First-principles data

Formula; Symmetry; Case; Theory; Remark; Mean atomic volume [Å3/atom]; observed
Ti₄Co; I4/m, tetragonal; -; DFT-r2SCAN; -; 15.3; -
WGe₂; I4/mmm, tetragonal; -; r2SCAN-L; -; 15.3; -
IrCd2Sn2; P4/nbm; 2 + 2 superlattice; PET-OMat-S (machine-learned potential); -; 24.5; -
Ti2RhAu3; P4mm; -; DFT-PBEsol; -; 16.0; -
LaCuInGa₂; Imm2, orthorhombic; -; PET-MAD-S 1.6 (machine-learned potential); -; 20.6; -
Cs₃RbK₂BiAs; P3m1, trigonal; (2,2) superlattice; DFT-HSE06; -; 48.6; -
Ag₂SnAsP; P2/c, monoclinic; (2,2) superlattice; DFT-PBEsol; -; 20.0; -
ScNiAl2; Cmcm; -; SevenNet-l3i5 (machine-learned potential); -; 15.9; -
SrNi₃; R-3m, rhombohedral; -; DFT-PBEsol; -; 17.6; -
Rh₁₀SnPb; Cmmm, orthorhombic; (1,1) superlattice; DFT-PBEsol; -; 14.6; -
Cr2Ru5Rh5; Pmma; 2 + 2 superlattice; SevenNet-0 (machine-learned potential); doubtful: it relaxed to a cell whose proportions differ from the given one's by over 8%; 13.9; -
galena (PbS); Fm-3m; -; PET-MAD-S 1.6 (machine-learned potential); -; 26.8; volume 25.86 Å³/atom (120 K, diffraction)
Ni₃Sn; Pmmn, orthorhombic; -; DFT-PBEsol; -; 12.4; Ni3Sn (Fm-3m): volume 13.37 Å³/atom (diffraction)
D022 VNi3; I4/mmm; -; DFT-PBEsol; -; 10.8; volume 11.14 Å³/atom (diffraction)
Ta3Sb; Pm-3n; -; DFT-PBEsol; -; 18.0; volume 18.24 Å³/atom (diffraction)
FeRuAlP; Pmm2; 2 + 2 superlattice; DFT-r2SCAN; doubtful; 13.5; -